First-principles data

[r2SCAN+U] VBr2Cl (space group Fddd): maximum altermagnetic spin splitting = 0.14 eV, average AM spin splitting = 0.032 eV, E(lowest non-altermagnetic order) − E(lowest altermagnetic order) = 2.6 meV per magnetic atom
[PBE] Pd6AgGa3 (space group C2/m), no spin: ΔH_f = -0.5 eV/atom
[r²SCAN] ThGeSi (space group P-6m2): bulk modulus B_0 = 100 GPa
[r²SCAN] EuHf(BO3)2 (space group R-3): crystallographic density D_x = 6.15 g/cc, E_hull (compound itself excluded from the hull) = -9 meV/atom, cohesive energy (E_coh) = 6.96 eV/atom
[r²SCAN] LiAlF4 (space group I4_1md): net magnetization = 0.0 μB/atom
[r²SCAN] TlNbSe2 (space group P-6m2): ΔH_f = -0.9 eV/atom
[r2SCAN+U] LaCoO3 (space group P-1): crystallographic density D_x = 7.13 g/cc [expt.: LaCoO3 (R-3c): density 7280 kg/m³ (298 K, from lattice constants)]
[r²SCAN] Na4Pd7As6 (space group Im-3m): net magnetization = 0.0 μB/atom
[r2SCAN+U] FeMoO(PO4) (space group P4_122): maximum altermagnetic spin splitting = 0.58 eV, average AM spin splitting = 0.124 eV, E(lowest non-altermagnetic order) − E(lowest altermagnetic order) = 3.5 meV per magnetic atom
[r²SCAN] CaIr4Zn2Ge2 (space group Immm): net magnetization = 0.0 μB/atom
[r²SCAN] HfMoSn4 (space group P4/nbm): ΔH_f = -0.1 eV/atom
[r2SCAN+U] FeRuF6 (space group R-3): crystallographic density D_x = 4.53 g/cc, E_hull (compound itself excluded from the hull) = 22 meV/atom
[r2SCAN+rVV10] Rb2PdC4 (space group P-3m1): elastic shear modulus = 14 GPa, elastic modulus (E) = 36 GPa
[r²SCAN] CaZrCoSi (space group P4/nmm): mean atomic volume = 22 Å³ per atom
[r²SCAN] Mo4CoSiB2 (space group I4/mcm): DOS at E_F = 0.67 per eV per atom
[r²SCAN] Mn6FePtGe (space group Pm): mean atomic volume = 14 Å³ per atom
[r2SCAN linear response, Monte Carlo] La3DyFe4O12 (space group Pm): Néel temperature from linear-response theory = 641 K
[r²SCAN] PrMg3Te4 (space group P3m1) (remark: 4f moments left out): net magnetization = 0.0 μB/atom
[PBE] CaFeO2 (space group P4/mmm): ΔH_f = -2.0 eV/atom
[PBE] Lu2Rh5B2 (space group Pbam): ΔH_f = -0.7 eV/atom
[r²SCAN] La2ScAlO6 (space group R32): crystallographic density D_x = 6.11 g/cc, E_hull (compound itself excluded from the hull) = 37 meV/atom, cohesive energy (E_coh) = 6.94 eV/atom
[r²SCAN] Rh2HfSn (space group Fm-3m): ΔH_f = -0.8 eV/atom
[r²SCAN] BaRuOsO6 (space group P2/m): maximum local magnetic moment = 1.21 μ_B, saturation magnetic polarisation J_s = 0.34 T
[r²SCAN] La2Co2I (space group P6_3/mmc): crystallographic density D_x = 6.54 g/cc, E_hull (compound itself excluded from the hull) = -45 meV/atom, cohesive energy (E_coh) = 4.33 eV/atom, DOS at E_F = 0.56 per eV per atom
[r²SCAN] fcc La (space group Fm-3m): mean atomic volume = 37 Å³ per atom [expt.: volume 37.30 Å³/atom (diffraction)]
[PBE] Li2BeB (space group F-43m): mean atomic volume = 9 Å³ per atom
[r²SCAN] Sc2Cr4Al3C3 (space group C2/m), no spin: mean atomic volume = 12 Å³ per atom
[DD-r2SCANH with spin-orbit coupling] Cs2Ag2BeP2 (space group C2/m): difference between the lowest direct and fundamental band gaps (E_dir − E_g) in DD-r2SCANH = 0.14 eV
[HSE06] NiCoF6 (space group R-3): calculated VBM–CBM gap = 2.8 eV
[DD-r2SCANH with spin-orbit coupling] elpasolite Rb2KScF6 (space group Fm-3m): difference between the lowest direct and fundamental band gaps (E_dir − E_g) in DD-r2SCANH = 0.00 eV
[r²SCAN] Ir3Se8 (space group R-3): net magnetization = 0.0 μB/atom
[r2SCAN+U+rVV10] CrO3 (space group P-1): mean atomic volume = 12 Å³ per atom [expt.: CrO3 (Ama2): volume 14.71 Å³/atom (diffraction)]